LiGaSi (F-43m): theory against experiment

### Lattice constant a
| source | value | notes |
|---|---|---|
| DFT (r2SCAN) | 5.83 Å | calculated |
| DFT (PBEsol) | 5.841 Å | calculated |
| lab | 6.091 Å | diffraction |

### Volume
| source | value | notes |
|---|---|---|
| PET-OMat-S (machine-learned potential) | 16.91 Å³/atom | calculated |
| PBEsol+D3 | 16.53 Å³/atom | calculated |
| PET-OMat-S+D3(BJ) (machine-learned potential) | 16.07 Å³/atom | calculated |
| MACE-MPA-0+D3(BJ) (machine-learned potential) | 16.1 Å³/atom | calculated |
| r2SCAN+rVV10 | 16.63 Å³/atom | calculated |
| LAK | 17.21 Å³/atom | calculated |
| DFT (PBE) | 16.92 Å³/atom | calculated |
| vdW-DF-C09 | 16.84 Å³/atom | calculated |
| optB86b-vdW | 16.75 Å³/atom | calculated |
| HSEsol | 16.45 Å³/atom | calculated |
| MS2 | 16.95 Å³/atom | calculated |
| DFT-LDA | 15.81 Å³/atom | calculated |
| DFT (PBEsol) | 16.78 Å³/atom | calculated |
| DFT (r2SCAN) | 16.5 Å³/atom | calculated |
| lab | 18.83 Å³/atom | diffraction |